First-principles data

crystal; space group; lab value; theory; result
CuCo; No. 164; -; PBEsol; bulk modulus K 201 GPa
RuY3Sb4; No. 26; -; r2SCAN+rVV10; "mass per unit volume 6.68 g/cm³; decomposition energy (negative if stable) 62 meV/atom; cohesive energy 4.91 eV atom⁻¹; N(EF) 0.25 per eV per atom"
Zn2NiSr3Sb4; No. 2; -; r2SCAN; volume 28.1 Å³/atom
SnSi6; P-3m1; -; r2SCAN; volume 21.3 Å³/atom
CdHgTeSe; No. 160; -; r2SCAN+rVV10; ΔEf -0.40 eV atom⁻¹
BeLu2O4; No. 139; -; r2SCAN; volume 10.9 Å³/atom
NaScTe2; R-3m; band gap = 1.2 eV (powder, optical absorption); HSE06; theoretical energy gap 1.41 eV
FeScRuO5; P21/c; -; r2SCAN+U; ΔEf -2.16 eV atom⁻¹